Computed values

Compound & Space group & System & measured & Method & Remark & Highest optical phonon frequency at Γ [cm-1] \\
\hline
Al$_3$AsSb$_2$ & P3m1, trigonal & biaxially strained by +1.5% in the (11$\bar{2}$0) plane & - & DFT (LDA) & without LO-TO splitting & 352 \\
w-BN & P63mc & -3% biaxial strain in the (10-10) plane & unstrained BN (hexagonal, AA' stacking, P63/mmc): highest zone-centre phonon 1367 cm⁻¹ (infrared spectroscopy) & DFT-PBEsol & without LO-TO splitting & 1165 \\
Ti$_3$Ta$_2$Al$_{11}$ & P4mm, tetragonal & - & - & EAM (force field) & without LO-TO splitting & 295 \\
SrBiSbO$_6$ & P312, trigonal & - & - & DFT-PBEsol & without LO-TO splitting & 627 \\
gamma-triphosphorus pentanitride & - & (001) in-plane biaxial strain of +2.4%, no out-of-plane cell relaxation & - & DFT-PBEsol & without LO-TO splitting & 1143 \\
RhCo & P$\bar{6}$m2, hexagonal & biaxially strained by +2.4% in the (10$\bar{1}$0) plane & - & SevenNet-l3i5 (machine-learned potential) & without LO-TO splitting & 288 \\
GaAlB$_2$N$_4$ & R3m, rhombohedral & - & - & PET-OMAD-S (machine-learned potential) & without LO-TO splitting & 1151 \\
Li$_3$VTe$_4$ & Pm$\bar{3}$m, cubic & - & - & PET-OMat-S (machine-learned potential) & without LO-TO splitting & 261 \\
t-zirconia & - & (001) in-plane biaxial strain of +3.6%, no out-of-plane cell relaxation & unstrained ZrO2 (tetragonal, P42/nmc): highest zone-centre phonon 648 cm⁻¹ (powder, Raman spectroscopy) & DFT-PBE & without LO-TO splitting & 580 \\
GaTe (gallium telluride) & - & 2D form & - & PET-MAD-S 1.6 (machine-learned potential) & without LO-TO splitting & 289 \\
CaHgOS & P6$_3$mc, hexagonal & (0001) in-plane biaxial strain of +1.6%, no out-of-plane cell relaxation & - & DFT-r2SCAN & without LO-TO splitting & 512 \\
GaAl$_4$P$_4$As & R3m, rhombohedral & under 4 GPa pressure & - & DFT-PBEsol & without LO-TO splitting & 487 \\
In$_5$P$_3$As$_2$ & R3m, rhombohedral & - & - & GFN1-xTB (tight binding) & without LO-TO splitting & 348 \\
AlCu & P4/mmm, tetragonal & -1.5% axial strain in the [110] direction & - & EAM (force field) & doubtful: it relaxed to a cell whose proportions differ from the given one's by over 8%; without LO-TO splitting & 320 \\
cubic magnesium germanide & - & - & - & DFT-PBEsol & without LO-TO splitting & 254 \\
TlSe-type indium monotelluride & - & uniaxially strained by -2.25% along [110], zero transverse strain & - & DFT-PBE & without LO-TO splitting & 178 \\